HfP2S2 (P-3m1); r2SCAN+rVV10; ΔHf: -1.00 eV atom⁻¹
LaMnO3 (P21/c); r2SCAN+U; ΔHf: -3.01 eV atom⁻¹ [observed: LaMnO3 (Pnma): formation enthalpy = -1425 kJ/mol (298.15 K, experimental standard enthalpy)]
monoclinic Cs2 F6 S1 (Pc); DFT-r2SCAN; ΔHf: -2.28 eV atom⁻¹
Ca2HgSn (Fm-3m); DFT-PBE; ΔHf: -0.67 eV atom⁻¹
monoclinic Ba1 Be1 Ge2 S6 (C2); r2SCANh; ΔHf: -0.98 eV atom⁻¹
monoclinic Br1 C1 La1 N2 (P2₁/m); DFT-r2SCAN; ΔHf: -1.32 eV atom⁻¹
Mg2Zr2C (P-3m1); DFT-r2SCAN; ΔHf: -0.45 eV atom⁻¹
monoclinic Ni2 O4 Rb1 (P2₁/m); DFT-r2SCAN; ΔHf: -1.26 eV atom⁻¹
KSc3O5 (R32); DFT-PBE; ΔHf: -3.15 eV atom⁻¹
SrLaTcN4 (P21/c); r2SCAN+rVV10; ΔHf: -1.12 eV atom⁻¹
orthorhombic Co4 Li1 Se4 (Pmm2); DFT-r2SCAN; ΔHf: -0.37 eV atom⁻¹
tetragonal K1 Mn1 O2 (I4̄2d); r2SCAN+U; ΔHf: -1.83 eV atom⁻¹
LiMg2Rh (Fm-3m); DFT-r2SCAN; ΔHf: -0.36 eV atom⁻¹
SrCo3O6 (C2/m); r2SCAN+U; ΔHf: -1.62 eV atom⁻¹
rhombohedral caesium manganese chloride (R3̄m); DFT-r2SCAN; ΔHf: -1.96 eV atom⁻¹ [observed: formation enthalpy = -228.8 kcal/mol (CsMnCl3-I, rhombohedral, 298 K, solution calorimetry)]
monoclinic Cl2 Nb1 S2 (C2/m); HSE06+D3; ΔHf: -1.20 eV atom⁻¹
tetragonal Ag1 F6 Fe1 Ni1 (P4₂/mmc); r2SCAN+U; ΔHf: -2.17 eV atom⁻¹
niobium germanium carbide MAX phase; DFT-PBE; ΔHf: -0.55 eV atom⁻¹
tetragonal beryllium diphosphide (I4₁/amd); DFT-r2SCAN; ΔHf: -0.34 eV atom⁻¹
cubic Bi2 Cd1 Se4 (Fd3̄m); r2SCAN+rVV10; ΔHf: -0.48 eV atom⁻¹
monoclinic Li2 Se4 Si1 Zn1 (Pc); r2SCAN+rVV10; ΔHf: -0.97 eV atom⁻¹
triclinic Ba1 Fe4 O8 Y1 (P1); r2SCAN+U; ΔHf: -2.28 eV atom⁻¹
tetragonal cobalt dichloride (P4₂/nmc); r2SCAN+rVV10; ΔHf: -1.02 eV atom⁻¹ [observed: CoCl2 (hexagonal, R-3m): formation enthalpy = -312.5 kJ/mol (298 K)]
Sc3AlO6 (Pna21); DFT-HSE06; ΔHf: -3.54 eV atom⁻¹
Ar2SrMoF6 (Fm-3m); r2SCAN+U; ΔHf: -2.65 eV atom⁻¹
trigonal Mn1 Ni1 S2 (P3m1); DFT-r2SCAN; ΔHf: -0.73 eV atom⁻¹
VICl (P213); r2SCAN+U+rVV10; ΔHf: -1.02 eV atom⁻¹
cubic caesium manganese fluoride (Pm3̄m); r2SCAN+U+rVV10; ΔHf: -3.05 eV atom⁻¹
cubic elpasolite cesium sodium yttrium fluoride; DFT-HSE06; ΔHf: -3.46 eV atom⁻¹
L21 TiMnCo₂; DFT-PBE; ΔHf: -0.28 eV atom⁻¹
orthorhombic H2 Li2 Pt1 (Immm); DFT-r2SCAN; ΔHf: -0.55 eV atom⁻¹
cubic Co7 Ge6 Hf4 (Im3̄m); DFT-PBE; ΔHf: -0.57 eV atom⁻¹